DFT results

Ag1 F11 Hf2 Mn1 (C2/m); PBE+U; formation energy: -3.57 eV per atom
Li2 O5 Sn2 (Ccc2); MACE-MPA-0 (machine-learned potential); atomic volume: 15.7 Å³/atom
rhodochrosite (manganous carbonate); DFT (PBE) (remark: without LO-TO splitting); ω_max(Γ): 1366 cm-1 [measured: highest zone-centre phonon 1419 cm⁻¹ (rhodochrosite (calcite type), 300 K, Raman spectroscopy)]
Cr1 P1 S3 (C2/m); r2SCAN meta-GGA; computed Eg: 0.00 eV
Mo1 Nb1 O8 V2 (Cmmm), +0.8% strain applied along the [001] axis; DFT (PBEsol); longest V bond length in the first coordination shell: 1.962 Å; ⟨ε⊥⟩: -0.232 %
Mo1 N3 Ti2 (P3̄m1); LDA (VWN); N(E) within ~0.2 eV of EF: 0.508 states/eV per atom
carbon (R3̄m), initial space group R3̄m, form 2; DFT-LDA (remark: doubtful: it includes the strain energy of another functional's geometry); total energy with respect to the diamond structure: 13.95 meV atom⁻¹
F6 Mn1 W1 (R3̄); PW91; formation energy: -2.37 eV per atom
Ba1 O6 Pb1 Sr1 Zr1 (Pmmm), same cell size and shape as BaSrZrTiO₆; DFT (PBEsol) (remark: doubtful); hole eff. mass (directional harmonic avg.): 0.709 m₀
InGaS2 (P-6m2), -2.4% uniaxial strain along [0001]; HSE06@PBE; computed minimum direct band gap: 1.600 eV
Al2Bi2Te3 (R-3m); DFT-LDA; N(E) within ~0.2 eV of EF: 0.251 states/eV per atom
titanium(III) oxyfluoride (R3̄m), -1% equibiaxial strain in (0001); DFT (PBEsol); atomic volume: 9.9 Å³/atom
Au1 Bi1 O6 V2 (Pmm2); DFT (PBEsol); formation energy: -1.64 eV per atom
ordered Ga₀.₅Al₀.₅As (Cm); DFT-LDA; formation energy: -0.39 eV per atom
Nb8Al2C3N3 (P-3m1); MACE-MPA-0 (machine-learned potential) (remark: without LO-TO splitting); ω_max(Γ): 528 cm-1
Cd1 Mn1 S2 (Cm); DFT (PBE); largest local magnetic moment (spin contribution): 4.218 μ_B
Cu1 Fe6 Pt1 (P4/mmm); vdW-DF-cx; N(E) within ~0.2 eV of EF: 1.177 states/eV per atom; spin polarization near EF: -28.64 %; largest local magnetic moment (spin contribution): 2.492 μ_B
C1 Nb1 Si1 Sn1 (P3m1); r2SCAN meta-GGA; N(E) within ~0.4 eV of EF: 0.665 states/eV per atom
KF (Fm-3m), +1% uniaxial strain along [001]; DFT (PBEsol); density: 2.561 g cm⁻³; ⟨dNN⟩: 2.650 Å; minimum first-shell distance around K: 2.650 Å; longest K bond length in the first coordination shell: 2.681 Å; ⟨ε⊥⟩: -0.170 % [measured: unstrained KF (NaCl type, Fm-3m): density 2.48 g/cm³ (293 K)]
ordered Ge₀.₅Si₀.₅O₂ (I4̄); r2SCAN meta-GGA; computed Eg: 5.59 eV
Ag2 Co1 Sn1 (Pm), ferromagnetic; r2SCAN+rVV10; N(E) within ~0.4 eV of EF: 0.454 states/eV per atom; spin polarization near EF: -38.80 %; largest local magnetic moment (spin contribution): 1.714 μ_B
H4 Li2 Pt1 (I4/mmm); MACE-MPA-0+D3(BJ) (machine-learned potential); elastic tensor component C44: 9.30 GPa; Poisson's ratio (Voigt–Reuss–Hill average): 0.312; polycrystalline longitudinal sound velocity: 3.315 km s⁻¹; vt (polycrystal): 1.733 km s⁻¹; Debye temperature from elastic constants: 275.1 K
As2 Br2 Ga1 Ta1 (Pm); PBE+D3(BJ) (remark: doubtful); electron effective mass m*: 0.89 m₀
Cs1 F6 Fe1 Mg1 (Imma); r2SCAN meta-GGA; total magnetic moment per atom: 0.00 Bohr magnetons per atom